Simulation summary

| compound | symmetry | system | functional | mean atomic volume [A^3/atom] | experiment |
|---|---|---|---|---|---|
| Mn3Fe4Co | C2/m | - | PBEsol | 10.9 | - |
| Li2Ag | P6/mmm | - | WC | 15.7 | - |
| pyrochlore Y$_{2}$Mn$_{2}$O$_{7}$ | - | ferromagnetic order | PBEsol | 10.9 | Y2Mn2O7 (Fd-3m): volume = 11.06 Å³/atom (298 K, diffraction) |
| BaMnWSnO$_{6}$ | F$\bar{4}$3m | - | SevenNet-l3i5 (machine-learned potential) | 14.1 | - |